compound	symmetry	system	method	result	measured
SrNi₂Si	R3̄m, #166	-	DFT (PBEsol)	Debye temperature from elastic constants 336.4 K	-
MgZn3S2Te2	Amm2	-	PET-OMAD-S (machine-learned potential)	volume 24.3 Å³/atom	-
CoNi2Ga3	P4/mmm	at 6 GPa	DFT (PBEsol)	lowest ω_opt(Γ) (< 0 if imaginary) 117.0 cm⁻¹	-
CrAu₃	Pm3̄m, #221	-	AM05	lowest ω_opt(Γ) (< 0 if imaginary) 88.50 cm⁻¹	-
ScGa₂AlN₄	Amm2, #38	-	mBEEF	harmonic average of the effective mass of holes over crystal directions 1.646 m_0	-
SrLiBi	P6̄m2, #187	-	PET-OMat-S (machine-learned potential)	heat of formation -0.73 eV per atom	-
Co₂TaSi₃	P4̄m2, #115	-	PET-OMat-S (machine-learned potential)	Hill shear modulus 49.24 GPa; Young's modulus E in the Hill approximation 135.3 GPa; elastic tensor component C11 278.0 GPa; elastic tensor component C12 120.2 GPa; elastic tensor component C13 134.5 GPa; elastic tensor component C33 273.9 GPa	-
rock-salt YSb	Fm3̄m, #225	-	DFT-LDA	bulk modulus K 69 GPa	bulk modulus = 66 GPa (NaCl type)
InGaAsP	P4̄m2, #115	ε_[001] = -0.75%, uniaxial	PET-OMat-S (machine-learned potential)	lowest ω_opt(Γ) (< 0 if imaginary) 51.34 cm⁻¹	-
B2 ScCu	Pm3̄m, #221	-	DFT (PBEsol)	lattice parameter a 3.213 angstrom; D_calc 5.431 g/cm³; avg. NN distance rNN 2.783 angstrom; average distance between Cu and its 8 nearest neighbours 2.783 angstrom	a = 3.256 Å (diffraction)
InGa₃Al₂P₆	P3m1, #156	-	MACE-MPA-0 (machine-learned potential)	volume 21.8 Å³/atom	-
Sr₂ScRuO₆	Fm3̄m, #225	in the unit cell of Ba₂ScRuO₆	HSE06 hybrid DFT	avg. NN distance rNN 2.150 angstrom; average distance from the Sr site to its 12 nearest neighbors 2.869 angstrom	-
NiPt	P4/mmm, #123	in the unit cell of RuPt	HSE06 hybrid DFT	magnetic moment per atom 0.74 μB per atom	unstrained Ni0.5Pt0.5 (alloy, Fm-3m): saturation moment per atom = 0.22 μB (average moment per atom)
CsRbHgTe	I4̄m2, #119	-	HSE06 hybrid DFT	theoretical Eg 2.53 eV	-
NaAgCdS₂	P3m1, #156	-	PET-OMat-S (machine-learned potential)	lowest ω_opt(Γ) (< 0 if imaginary) 36.34 cm⁻¹	-
MgTaPt₂	P4/mmm, #123	-	HSE06 hybrid DFT	heat of formation -0.87 eV per atom	-